Ba1 Mg1 N2 Rh2 in P4/mmm / r²SCAN / C33: 573.1 GPa / C44: 10.61 GPa / Poisson's ratio (Voigt–Reuss–Hill average): 0.335
Al1 As1 H1 Na1 in P63mc, -1% uniaxial strain along [11-20] / r²SCAN / mean transverse strain ε_trans: 0.266 %
Mg2 Se5 Zn3 in R3m / HSE / computed electronic band gap: 2.67 eV
MAX-phase Nb2GaC, +0.75% biaxial strain in the (0001) plane / HSE / average volume per atom: 14.4 Å3/atom
As1 B4 N3 in P-43m / r2SCAN+rVV10 / mixing enthalpy with respect to F-43m BN and F-43m BAs: 701.3 meV atom⁻¹
Bi2 S3 Sb1 Sc6 in C2/m / LDA (VWN) (remark: doubtful: it includes the strain energy of another functional's geometry) / mixing enthalpy with respect to R-3m Sc2BiS and R-3m Sc2SbS: 2.068 meV atom⁻¹
Au1 La2 Si1 in Amm2 / r²SCAN / average volume per atom: 27.3 Å3/atom
Ge1 P1 W2 in P4mm / HSE / near-Fermi-level density of states (DOS, window half-width ≈ 0.2 eV): 0.285 states/eV per atom / average Fermi velocity: 5.904 10⁵ m/s / isotropic shear modulus μ (Hill approximation): 173.1 GPa / Young's modulus (Voigt–Reuss–Hill average): 420.0 GPa / C11: 431.4 GPa / C12: 169.6 GPa
LiZnSb in F-43m / GGA-PBEsol / Poisson's ratio (Voigt–Reuss–Hill average): 0.246 / longitudinal wave velocity of the polycrystalline aggregate: 4.088 km/s / isotropic aggregate VS: 2.373 km/s / elastic Debye temperature θD: 284.7 K
Ca1 Ga1 Pt2 Sr1 in C2 / r²SCAN / ρ: 8.696 g/cc / ⟨dNN⟩: 2.784 Å / mean interatomic distance between calcium and its 15 nearest neighbouring atoms: 3.406 Å / mean interatomic distance between strontium and its 15 nearest neighbouring atoms: 3.405 Å
Ca1 Li2 S4 Si1 in I-42m / r²SCAN / ρ: 2.257 g/cc / ⟨dNN⟩: 2.315 Å / unit-cell parameter a: 6.429 Å / lattice parameter c: 7.486 Å / mean distance d_avg of the 8 nearest atoms from the Ca site: 3.063 Å
Cr1 Hf2 N1 in Immm / PBEsol+SOC / near-Fermi-level density of states (DOS, window half-width ≈ 0.2 eV): 0.763 states/eV per atom / largest atomic spin magnetic moment: 0.330 μB / largest magnitude of the atomic orbital moment μL: 0.011 μB
PtAg3 in Pm-3m, +1% biaxial strain in the (111) plane / PET-OMAD-S (machine-learned potential) / lowest zone-center optical phonon frequency (negative if imaginary): 109.2 cm⁻¹
Al4 Ge2 La1 Ni1 in R-3m / optPBE-vdW / heat of formation: -0.55 eV atom⁻¹
As1 Ge1 P1 Zn1 in R3m / PET-OMat-S (machine-learned potential) / isotropic shear modulus μ (Hill approximation): 34.11 GPa / Young's modulus (Voigt–Reuss–Hill average): 85.90 GPa / C11: 121.3 GPa / C12: 46.00 GPa / C13: 23.34 GPa / C33: 111.0 GPa
As2 Ge1 O8 Sr1 in C2/m / HSE / electron effective mass: 0.44 mₑ
Na2RuBr6 in R-3 / r2SCAN+rVV10 / near-Fermi-level density of states (DOS, window half-width ≈ 0.2 eV): 0.521 states/eV per atom / spin polarisation of the electronic states near the Fermi level: -100 % / largest atomic spin magnetic moment: 1.463 μB
Ba1 Mn1 O6 W1 in P312 / PBEsol+U+SOC / magnetic moment per atom: 0.33 μ_B/atom
Ca1 O4 S1 in Cmcm / MS2 / computed lowest direct bandgap: 6.117 eV
Ag1 Au2 Zn1 in P4/mmm, at 12 GPa / GGA-PBEsol (remark: without LO-TO splitting) / ω_max(Γ): 211 cm⁻¹
Ge1 Ir1 Ti1 in P-6m2 / PET-OMat-S (machine-learned potential) / average volume per atom: 15.3 Å3/atom
Ge1 Ni2 Pd1 Si2 in P4mm, on the lattice of PtPdNi2Si2 / GGA-PBEsol / ρλ product along [001]: 9.273 10⁻¹⁶ Ω m²
rock-salt InAs, +2% biaxial strain in the (001) plane, other dimensions held / PET-OMat-S (machine-learned potential) (remark: without LO-TO splitting) / ω_max(Γ): 99 cm⁻¹ [experiment: unstrained InAs (F-43m): highest zone-centre phonon 221.8 cm⁻¹ (polycrystal, 295 K, micro-Raman)]
Ga2 Ir1 Sc1 in Cmcm, at 4.5 GPa / HISS (remark: without LO-TO splitting) / ω_max(Γ): 253 cm⁻¹